1. 10H-ZnS (space group P63mc), started as P63mc (form 1): MACE-MPA-0 (machine-learned potential) heat of formation -0.8 eV per atom; vs expt.: ZnS (F-43m): formation enthalpy = -206.1 kJ/mol
2. CoSi (space group F-43m): DFT-LDA (remark: doubtful: it includes the strain energy of another functional's geometry) E − E(P213) 1119 meV/atom
3. Ga₂AlN₃ (space group Cm): AM05 electron effective mass m* 0.22 m_0
4. ordered Ge₀.₃₇₅Si₀.₆₂₅ (space group Cm), +2% [100] uniaxial strain: GFN1-xTB (tight binding) calculated minimum direct energy gap 0.557 eV
5. Ba₃PbTa₂O₉ (space group P6₃/mmc): AM05 calculated minimum direct energy gap 3.207 eV
6. TaCu (space group R3̄m): DFT (PBEsol) (remark: doubtful: it includes the strain energy of another functional's geometry) E − E(P63/mmc) -323.7 meV/atom
7. ordered W₀.₅Mo₀.₅S₂ (space group P3̄m1), +1% (0001) biaxial strain: PBE+D3(BJ) (remark: without LO-TO splitting) highest-frequency Γ mode without LO–TO splitting 464 cm⁻¹
8. VWMoSi₆ (space group Fmm2): r2SCAN meta-GGA average DOS within approximately ±0.2 eV of the Fermi level 0.311 states/eV per atom
9. zinc-blende Si₀.₅Ge₀.₅, -1.6% (001) biaxial strain: GLLB-SC calculated band gap 0.7 eV; vs expt.: Si0.5Ge0.5 (alloy, amorphous): optical gap = 1.43 eV (film, hydrogenated a-Si,Ge:H, about 50 at.% Ge, magnetron sputtered, Tauc plot)
10. ordered Hg₀.₂₅Cd₀.₇₅S₀.₇₅Te₀.₂₅ (space group Cm): SevenNet-l3i5 (machine-learned potential) lowest optical phonon frequency at Γ (imaginary shown as negative) 24.68 cm⁻¹
11. HgPbSSe (space group P3m1): rev-vdW-DF2 heat of formation -0.2 eV per atom
12. Fe (space group Fm-3m): DFT-LDA (remark: doubtful) C44 282.9 GPa, Poisson's ratio (Voigt–Reuss–Hill average) 0.252, polycrystalline longitudinal sound velocity 8.046 km/s, polycrystalline shear wave velocity 4.633 km/s, Debye temperature from elastic wave velocities 718.9 K; vs expt.: Fe (Im-3m): longitudinal speed of sound = 5.94 km/s (polycrystal); Fe (bcc, Im-3m): Poisson's ratio = 0.293; Fe (cubic): transverse speed of sound = 3.23 km/s (0 K); Fe (phase not stated): Debye temperature = 464 K (calorimetric, from specific heat at very low temperatures)